Computed values

DFT-PBE predicts that In3Au in Fm-3m has a lowest zone-center optical phonon frequency (negative if imaginary) of 43.19 cm-1.
GLLB-SC predicts that Cd₂Se₃Zn in I4̄m2 (+3% biaxial strain in the (001) plane) has a calculated band-gap energy of 1.47 eV. When unstrained Cd2Se3Zn (alloy, P63mc) is measured, the band gap is 1.99 eV (295 K, photoluminescence).
GW (G₀W₀@PBE) gives wurtzite gallium nitride (-1.5% biaxial strain in the (0001) plane) a calculated minimum vertical band gap of 3.226 eV. Experimentally, unstrained GaN (2H, P63mc) has a band gap of 3.4 eV.
LAK gives HfSi₆Ta₂ in C222 a calculated band-gap energy of 0.00 eV.